With r2SCAN+U, we obtain for Sc3CrO6 (R-3) (remark: the magnetic order is undecided) a largest atomic moment of 2.46 μB, a magnetisation of 0.31 T and a lead of parallel spins over the best other order of 0.0 meV per magnetic atom.

With r²SCAN, we obtain for Ca5 O15 Ta4 (P-3c1) a magnetic moment of 0.00 μB per atom.

With r²SCAN, we obtain for a (10-11) slab of Hf2 N1 Tl1 (P63/mmc) a surface energy of 1.43 J/m².

Calculations on Cu1 Re2 Ti3 (P4/mmm) with r²SCAN yield a volume of 14.9 Å³ per atom.

Calculations on a (40-1) slab of Cu2 Te3 Y1 (C2/m) with r2SCAN+rVV10 yield a work function of 5.16 eV.

With r²SCAN, we obtain for ordered Hg0.4Cd0.4Zn0.2Te (I-4m2) a volume of 33.9 Å³ per atom.

With r²SCAN, we obtain for Ga1 La1 Zn1 (P63/mmc) a volume of 23.4 Å³ per atom.

With r²SCAN, we obtain for Ga2 Ni5 Zn1 (Cmmm) a surface energy of the lowest termination of the easiest face of 1.66 J/m².

With r²SCAN, we obtain for Cu2 H1 Pd2 (P4/mmm) a bulk modulus of 169 GPa.

With HSE, we obtain for 3R-silver gallium oxide a volume of 12.0 Å³ per atom. Experiment gives AgGaO2 (Pna21) a volume of 13.59 Å³/atom (293 K, diffraction).

Calculations on the (111) surface of ScRh3 (Pm-3m) with r²SCAN yield a surface energy of 1.99 J/m².

Calculations on wurtzite-derived Mg2SbN3 with r2SCAN+rVV10 yield a density of 4.38 g/cm³, an energy above competing phases of 28 meV/atom and a cohesive energy of 4.05 eV/atom.

With HSE06 with spin-orbit coupling where it matters, at 300 K, we obtain for orthorhombic yttrium indium oxide a density-of-states mass of the electrons in HSE06 of 0.38 mₑ.

Calculations on a (0001) slab of Ge3 Zr5 (P63/mcm) with r²SCAN (remark: on the Zr side of (0001), with the saddle 0.74 eV below the gas) yield a barrier to splitting gaseous H2O in r2SCAN of 0.00 eV.

With r2SCAN+rVV10, we obtain for Li1 Sb1 Te2 (R-3m) a density of 5.68 g/cm³ and a cohesive energy of 2.86 eV/atom.

Calculations on Lu1 O2 Sc1 (R-3m) with r²SCAN yield a volume of 15.9 Å³ per atom.